First-principles data

[rMS-RPBEl] FeSi2 in P4/mmm, no. 123: average volume per atom = 12.3 Å^3/atom; vs expt.: volume 12.88 Å³/atom (diffraction)
[r²SCAN] hexagonal WC in P-6m2, no. 187: average volume per atom = 10.5 Å^3/atom; vs expt.: volume 10.32 Å³/atom (diffraction)
[GGA-PBEsol] Hf6MnInBi in P-6, no. 174: average volume per atom = 20.6 Å^3/atom
[DFT-LDA] LiTlBr4 in C2/m, no. 12: average volume per atom = 26.2 Å^3/atom